Calculated properties

When tetragonal YCuAu2 (P4/mmm) is calculated with DFT-HSE06 (remark: without LO-TO splitting), the top zone-centre optical mode is 160 1/cm.
We ran PBEsol+D3(BJ) on hexagonal KIF2 (P6_3/mmc) (remark: without LO-TO splitting) and found that its top zone-centre optical mode is 476 1/cm.
When cubic manganese aluminum (Pm-3m) (+1.6% biaxial strain parallel to (110), zero out-of-plane strain) is calculated with optPBE-vdW (remark: without LO-TO splitting), the top zone-centre optical mode is 318 1/cm.
When BaLaCuO4 (I4mm) (+3% biaxial strain in the (001) plane) is calculated with DFT-PBEsol (remark: without LO-TO splitting), the top zone-centre optical mode is 504 1/cm.
When rhombohedral Sr2PtPd3 (R-3m) (ε_biax = +1.6% in the (10-10) plane) is calculated with DFT-PBEsol (remark: without LO-TO splitting), the top zone-centre optical mode is 216 1/cm.
We ran DFT-r2SCAN on chalcopyrite cadmium germanium arsenide (uniaxial [110] strain of -1.5%) (remark: without LO-TO splitting) and found that its top zone-centre optical mode is 265 1/cm. Experiment gives CdGeAs2 (I-42d) a highest zone-centre phonon of 274 cm⁻¹ (at room temperature, by Raman scattering, on a slice of an ingot).
When Ga4Al3P3Sb4 (R3m) (+6.75% shear strain between [0001] and [1-100]) is calculated with DFT-r2SCAN (remark: without LO-TO splitting), the top zone-centre optical mode is 433 1/cm.
We ran DFT-PBEsol on rhombohedral ZrSi3C4 (R3m) (remark: without LO-TO splitting) and found that its top zone-centre optical mode is 865 1/cm.